First-principles data

Formula  Symmetry  System  Functional  Volume [Å3/atom]  measured
GeF2  Pnma  -  rev-vdW-DF2  16  GeF2 (P212121): volume = 16.73 Å³/atom (diffraction)
thortveitite-type Mg2As2O7  C2/m  +1.5% biaxial strain in the (010) plane  DFT (PBEsol)  12  unstrained Mg2As2O7 (C2/m): volume = 11.77 Å³/atom (diffraction)
tetragonal Be-Ti compound Be$_{12}$Ti  I4/mmm  -  DFT (PBE)  9  -
orthorhombic barium calcium manganese arsenide BaCa$_2$MnAs$_3$  Pnma  -  DFT (PBE)  28  -
monoclinic SnSi$_5$C$_6$  Cm  (001)-plane biaxial strain: -1.2%  PET-OMAD-S (machine-learned potential)  11  -
tetragonal GeO$_2$  -  -  DFT (PBE)  10  volume = 9.20 Å³/atom (diffraction)
trigonal cobalt nickel silicide Co$_2$NiSi$_6$  P$\bar{3}$m1  -  DFT (PBE)  13  -
orthorhombic GeTi$_2$O$_6$  C222  -  SevenNet-0 (machine-learned potential)  19  -
rhombohedral Sn$_2$RbAs$_3$O$_{12}$  R$\bar{3}$  -  DFT (r2SCAN)  15  -
trigonal SrGeMoO$_6$  P312  (11$\bar{2}$0)-plane biaxial strain: -2.25%  DFT (PBE)  13  -
trigonal In$_2$SeS  P3m1  under an applied pressure of 3 GPa  PET-OMAD-S+D3(BJ) (machine-learned potential)  24  -
trigonal GeSi$_7$C$_8$  P3m1  -  PET-OMat-S (machine-learned potential)  11  -
cubic perovskite SnSrO$_3$  -  -  optB88-vdW  14  SnSrO3 (Pnma): volume = 13.13 Å³/atom (diffraction)
Ge2N2O  Cmc21  +1% biaxial strain in the (001) plane  DFT (PBE)  15  unstrained Ge2N2O (Cmc21): volume = 13.68 Å³/atom (diffraction)
tetragonal Ga$_5$P$_2$As$_2$Sb  I$\bar{4}$m2  (001)-plane biaxial strain: +2.4%  GFN1-xTB (tight binding)  25  -
orthorhombic Fe-Pt-Pd-Ni compound FePtPdNi  Pmmm  (010)-plane biaxial strain: +1.5%  EAM (force field)  13  -
c-ZrO$_2$  -  under an applied pressure of 1.5 GPa  PET-OMat-S (machine-learned potential)  11  ZrO2 (Fm-3m) at ambient pressure: volume = 10.99 Å³/atom (diffraction)
cristobalite-type BPO$_4$  I$\bar{4}$  +0.5% strain applied along the [100] axis  DFT (PBE)  11  unstrained BPO4 (I-4): volume = 10.38 Å³/atom (diffraction)
monoclinic SnSiGe$_2$  Cm  ordering with Cm symmetry, 44% of pairs unlike  DFT (PBE)  26  -
trigonal Pd-Au-Ag-In compound Pd$_4$Au$_3$Ag$_2$In$_3$  P$\bar{3}$m1  -  DFT (r2SCAN)  17  -
cubic silver selenide AgSe$_3$  Im$\bar{3}$m  -  DFT (PBEsol)  20  -
orthorhombic Sn$_5$S$_2$Se$_2$Te  Imm2  -  DFT (PBEsol)  26  -
ZrSiC2  Cm  -2% uniaxial strain along [001]  PET-MAD-S 1.6 (machine-learned potential)  12  -
monoclinic ReNbGe$_2$Si$_2$  Cm  (001)-plane biaxial strain: +1%  MACE-MPA-0 (machine-learned potential)  15  -